DFT results

According to HSE, K3Au3Bi2 (space group R-3m) has a computed band gap of 1.20 eV. At the r²SCAN level, Hf3Zr4 (space group P6_3/m) shows a computed band gap of 0.00 eV. At the r²SCAN level, Sc5AuIn4 (space group P4/mmm) shows a computed band gap of 0.00 eV. At the HSE level, RaMg2H6 (space group P4/mmm) shows a computed band gap of 3.26 eV. At the HSE level, Li2O (space group P4_2/mnm) shows a computed band gap of 5.21 eV. Measurements on Li2O (Fm-3m) find an optical gap of 6.6 eV (optical absorption). According to r²SCAN, Mn13Si2 (space group P-1) has a computed band gap of 0.00 eV. According to r²SCAN, LaYSc2 (space group Fm-3m) has a computed band gap of 0.00 eV. According to HSE, La4Sb3As (space group Cmmm) has a computed band gap of 0.00 eV. According to HSE, Cs3V4O8(TeO3)2Cl (space group Pnnm) has a computed band gap of 3.37 eV. At the HSE level, K5VO4F2 (space group Amm2) shows a computed band gap of 5.57 eV. At the r²SCAN level, La3Pd2Si3 (space group Cmcm) shows a computed band gap of 0.00 eV. According to HSE, CaMgPtSn (space group Cmc2_1) has a computed band gap of 0.00 eV.